Calculated properties

rock-salt SrO (Fm-3m)
functional: N12
atomic volume: 16.8 Å³ per atom
experiment: volume = 17.19 Å³/atom (298 K, diffraction)

VGe (P213)
functional: PET-OMat-S (machine-learned potential)
formation energy per atom: -0.24 eV/atom